SCAN+rVV10 gives SnSrTeO6 (11-20) (P312) (10.7 Å thick film) (remark: doubtful: it includes the strain energy of another functional's geometry) a surface energy γ of 1.5 J m⁻².

HSE06 predicts that Pb substituting for Al (site 1 of 2) in InAl2P3 (R3) (1 in 16) has an a-axis lattice constant of 6.887 Å, a unit-cell parameter c of 19.71 Å, a ⟨dNN⟩ (dopant site, 4-fold coordination) of 2.658 Å and a relative variation of the volume per atom of 1.788 %.

r2SCAN predicts that Fe3CrSb4 (P-3m1) (remark: doubtful: the run may have ended in a false, metastable or unconverged electronic or spin state) has a DOS within ~0.4 eV of EF of 0.765 states/eV per atom, a spin polarization around the Fermi energy of -37.07 % and a highest spin moment of any atom of 3.488 μ_B.

HSE06 predicts that Ta5C2N3 (Cm) has a DOS within ~0.4 eV of EF of 0.387 states/eV per atom.

HSE06 predicts that NiCs2Cl5 (100) (I4mm) (18.0 Å thick film) has an avg. NN distance rNN of 2.566 Å, a vertical distance between the film's topmost and bottommost nuclei of 17.68 Å and a separation of the closest pair of atoms of 2.197 Å.

BEEF-vdW predicts that Ta substituting for Mo (site 2 of 2) in WMo2VSe8 (P3m1) (1 in 6) has a DOS within ~0.4 eV of EF of 0.278 states/eV per atom, a spin polarization around the Fermi energy of -10.01 %, a net spin magnetic moment per cell of 2.944 μ_B and a highest spin moment of any atom of 1.018 μ_B.

DD-RSH-CAM predicts that chalcopyrite copper aluminum diselenide has a calculated largest Eg near the Fermi energy of 2.916 eV and a calculated HOMO-LUMO gap of 2.916 eV. Experimentally, it has a band gap of 2.71 eV (chalcopyrite).

LAK gives Sb substituting for Mo (Sb_{Mo}) (site 2 of 2) in beta-magnesium molybdate (1 in every 4 substituted) a calculated largest Eg near the Fermi energy of 3.562 eV and a calculated HOMO-LUMO gap of 0.000 eV. As measured, undoped MgMoO4 (C2/m) has a band gap of 4.97 eV (single crystal, optical absorption edge).